Formula  Symmetry  Case  Method  Remark  Volume [Å³/atom]  experiment
As1 Hf6 Sn2  #189  -  r²SCAN+SOC  -  20.9  -
Ag2 Au2 Ba1 Se8 Sn2 Sr1  #3  +1% biaxial strain in the (001) plane  GGA-PBEsol  -  27.1  -
VRh  P4/mmm  -  DFT-LDA  -  12.9  volume = 13.58 Å³/atom (diffraction)
Cr1 Cs4 Se4  #121  -  GGA-PBEsol  -  39.1  -
Mg4 Nb2 O9  #150  P321 order with 8% unlike pairs  GGA-PBEsol  -  10.8  Mg4 Nb2 O9 (P-3c1): volume = 10.79 Å³/atom (diffraction)
Fe2 N1 S3  #9  -  r²SCAN+rVV10  -  11.7  -
TiMoCo10  R-3  -  EAM (force field)  -  12.0  -
Ga1 N4 Sc1 Y2  #65  -  DFT-LDA  -  12.3  -
Sr  Im-3m  -1.5% biaxial strain in the (111) plane  PET-OMAD-S (machine-learned potential)  -  49.5  unstrained Sr (Fm-3m): volume = 56.32 Å³/atom (diffraction)
Ag1 F6 K1 Pt1  #149  -1% biaxial strain in the (0001) plane  r²SCAN  -  17.5  -
FeNi2Au  R-3m  -  GGA-PBEsol  -  12.6  -
Pb4MgS2Se3  R-3m  -  HSE  -  26.4  -
Cs1 O2 Rb1  #15  -  r²SCAN  -  24.3  -
Co4 Pd1 Pt1  #8  spins ferromagnetic  GGA-PBEsol  -  12.1  -
In4 N1 P1 Sb2  #160  -  r²SCAN  -  27.5  -
Au1 Ca1 Ge1 Na1 S4  #5  -3% biaxial strain in the (010) plane  GGA-PBEsol  -  22.1  -
Co2 Pt1 Si4 Ti1  #6  -  MACE-MPA-0 (machine-learned potential)  -  13.5  -
Ba4 O8 Sb1 Y1  #65  -  GGA-PBEsol  -  16.9  -
Ru3 V1  #139  -  GGA-PBEsol  -  13.3  -
Al2 Pd1  #225  -1% biaxial strain in the (110) plane  HSE  -  16.9  -
tetragonal perovskite strontium zirconate  -  at 6 GPa  GGA-PBEsol  -  13.2  SrZrO3 (Pnma) at ambient pressure: volume = 13.79 Å³/atom (diffraction)
As1 In1 O3  #62  -  r²SCAN  -  12.6  -
InAl3Sb3As  P3m1  +1% biaxial strain in the (11-20) plane  MS-B86bl  -  30.0  -
tin sesquiselenide (Sn₂Se₃)  #166  -  DFT-LDA  -  24.3  -
elpasolite Cs₂KGaF₆  -  -  GGA-PBEsol  -  17.9  -
Al4 As3 B2 N2 P1  #1  at 15 GPa  HSE  -  13.4  -
Nb3 W1  #71  -  GGA-PBEsol  -  17.0  -
Cd3 S4 Zn1  #166  -  MACE-MPA-0 (machine-learned potential)  -  19.8  -
Bi5 Hg2 Pb1  #8  -  PET-OMat-S (machine-learned potential)  doubtful: it relaxed to a cell whose proportions differ from the given one's by over 8%  32.1  -
Mo4GaGeC2  P-6m2  -  PET-MAD-S 1.6 (machine-learned potential)  -  13.3  -
Ni1 Ta1 Te5  #63  -  rVV10  -  27.8  -
P1 Sb1 Ti2  #194  -2% uniaxial strain along [11-20]  HSE  -  17.5  -